First-principles data

HSE06@PBE predicts that gamma-NOTa(100) (t_film = 12.4 Å) has an IP of 7.69 eV.
PBE gives ordered Ge₀.₂₅Si₀.₇₅(110) [Cmcm] (film thickness: 6.3 Å, termination: H) an IP of 4.81 eV.
LDA gives a nanosheet of SSeW [P3̄m1] (1 monolayer) (remark: doubtful) an IP of 6.01 eV.
PBE gives Al₂CS(112̄0) [R3m] (t_film = 6.9 Å) an IP of 4.84 eV.
r2SCAN predicts that GaIn₂P₂Sb(112̄0) [P3m1] (t_film = 4.3 Å) has an IP of 5.47 eV.
HSE06@PBE predicts that a nanosheet of Al₃GaS₂Se₂ (remark: doubtful) has an IP of 6.27 eV.
HSE06 predicts that InSb(110) (t_film = 13.7 Å) has an IP of 4.88 eV. Measurements on it find an ionisation energy of 4.77 eV (single crystal, (110) face, photoelectric threshold).
PBEsol gives a nanosheet of Sb₂SeTe₂ (remark: doubtful) an IP of 5.06 eV.
PBEsol predicts that MgS(101̄0) [P6₃mc] (t_film = 3.5 Å) has an IP of 6.14 eV.
PBE predicts that cubic F₆K₂Si(110) [Fm3̄m] (t_film = 5.7 Å) has an IP of 8.20 eV.
r2SCAN predicts that the (11-20) surface of R8 Si [R-3] (11.7 Å film, hydrogen-capped) has an IP of 4.64 eV.
WC gives O₄SeZn(001) [P2/c] (t_film = 4.8 Å) (remark: doubtful: the cells may differ in a second way, such as a distortion that only some of them made, so their differences needn't come from the stated change) an IP of 8.21 eV.
BLYP predicts that the (11-20) surface of CdInAlO4 [R3m] (8.3 Å film) has an IP of 5.75 eV.
HSE06@PBE predicts that the (100) surface of Cs2S3 [Cmc21] (11.4 Å film) has an IP of 4.80 eV.
r²SCAN+D3(BJ) predicts that a nanosheet of ordered GaSe₀.₅S₀.₅ [R3m] (1 monolayer) (remark: doubtful) has an IP of 6.20 eV.
LDA gives the (001) surface of Mg2ZnO3 [Immm] (13.6 Å film) an IP of 4.57 eV.
WC predicts that BiF₃(001) [Pnma] (t_film = 7.6 Å) has an IP of 7.33 eV.
r2SCAN predicts that a nanosheet of ordered W₀.₅Mo₀.₅O₃ [Pm] (2 layers thick) (remark: doubtful) has an IP of 8.08 eV.
PBE+D3(BJ) gives a nanosheet of Janus SSeSn [P3m1] (1 monolayer) (remark: doubtful) an IP of 5.97 eV.
SCAN gives a (010) slab of ordered Sr₀.₅Ca₀.₅H₂ (film thickness ~14 Å, plane indexed on the ordered lattice, Br replacing the outermost H atoms) an IP of 6.10 eV.
LDA gives TeZn(110) (t_film = 6.4 Å) an IP of 5.33 eV. Measurements on it find an ionisation energy of 5.76 eV ((110) face).
PBE gives C₂GaNb(112̄0) [P3̄m1] (t_film = 3.5 Å) an IP of 4.62 eV.
PBE gives a (001) slab of O₂Sn (thickness t ≈ 8 Å) an IP of 7.23 eV.
r²SCAN+D3(BJ) predicts that a nanosheet of ordered WSe₁.₅S₀.₅ [Cm] (1 monolayer) has an IP of 5.42 eV.